First-principles data

Crystal, Space group, System, Functional, Atomic volume [A^3/atom], lab value
EuGaAl3, I-4m2, -1% biaxial strain in the (001) plane, SevenNet-l3i5 (machine-learned potential), 21.2, -
B2 CaCd, -, -, SevenNet-l3i5 (machine-learned potential), 28.8, -
YPb2NbO6, "P4/mmm, #123", -, DFT (PBEsol), 14.5, -
MgZnO2, "Cm, #8", Cm order with 56% unlike pairs, DFT (PBEsol), 11.9, -
In3GaS6, "R3, #146", -, revTPSS, 21.3, -
TaNb2N3, "P-6m2, #187", -, DFT-LDA, 10.4, -
Ca7Fe4Ge13, "P4/m, #83", -, DFT (PBE), 19.7, -
MgCdZn2O4, "P3m1, #156", +1% uniaxial strain along [11-20], DFT (PBE), 13.5, -
anti-ThCr2Si2-type Er2BiO2, -, at 12 GPa, MACE-MPA-0 (machine-learned potential), 17.9, -
PbCdS2, P3m1, -, DFT (PBE), 30.5, -
rock-salt TiC, -, -, RPBE, 10.3, volume 10.13 Å³/atom (diffraction)
GeSi2N4, "R3m, #160", -, DFT-LDA, 8.7, -
InGa2PAs2, "P3m1, #156", -, DFT (PBE), 24.6, -
fluorite PrO2, "Fm-3m, #225", at 8 GPa, PBEsol+U, 12.8, PrO2 (Fm-3m) at ambient pressure: volume 13.08 Å³/atom (diffraction)
Cd2OFCl, "Cmme, #67", -, DFT (PBE), 23.7, -
Cd4S2SeTe, "Cmmm, #65", -, PET-OMAD-S (machine-learned potential), 22.3, -
Se, "C2/m, #12", -, r2SCAN meta-GGA, 22.9, "Se (P21/c): volume 29.25 Å³/atom (150 K, diffraction)"
Hf3GeO8, Cmmm, -, MACE-MPA-0 (machine-learned potential), 10.5, -
SnC, "P63mc, #186", -, PET-OMat-S (machine-learned potential), 16.4, -
LiBS2, "R3m, #160", at 8 GPa, AM05, 13.6, -
Bi4P3Cl3, "C2/m, #12", -, PBE+D3(BJ), 25.0, -
TiAl, "P4/nmm, #129", -, r2SCAN meta-GGA, 16.3, -
rhombohedral perovskite KNbO3, -, started as R3m, DFT (PBEsol), 12.8, KNbO3 (P4mm): volume 12.98 Å³/atom (diffraction)
cubic CaRuO3, "Pm-3m, #221", -, DFT (PBEsol), 11.6, CaRuO3 (Pnma): volume 11.29 Å³/atom (diffraction)